CoPb2TeO6 [Fm-3m], +1% biaxial strain in the (001) plane / PET-OMat-S (machine-learned potential) (remark: not the ground state) / atomic volume: 13 Å³/atom; vs lab value: unstrained CoPb2TeO6 (Fm-3m): volume = 12.82 Å³/atom (diffraction)
HgZn4S3Se2 [R3m] / PET-MAD-S 1.6+D3(BJ) (machine-learned potential) / atomic volume: 22 Å³/atom
defect chalcopyrite HgGa2S4 [I-4] / PET-OMat-S (machine-learned potential) / atomic volume: 24 Å³/atom; vs lab value: volume = 22.21 Å³/atom (diffraction)
ScAu2 [I4/mmm] / GGA-PBEsol / atomic volume: 18 Å³/atom
Ga4 P3 Sb1 [Amm2], uniaxial [100] strain of +1.5% / GFN1-xTB (tight binding) / atomic volume: 24 Å³/atom
N1 Nb1 [Fm-3m] / PET-OMat-S (machine-learned potential) / atomic volume: 11 Å³/atom; vs lab value: volume = 10.50 Å³/atom (diffraction)
C2 Cs2 Pd1 [P-3m1] / GGA-PBE / atomic volume: 30 Å³/atom; vs lab value: volume = 29.02 Å³/atom (diffraction)
21R-SiC, uniaxial [0001] strain of +0.5% / MACE-MPA-0 (machine-learned potential) / atomic volume: 11 Å³/atom; vs lab value: unstrained SiC (P3m1): volume = 10.33 Å³/atom (diffraction)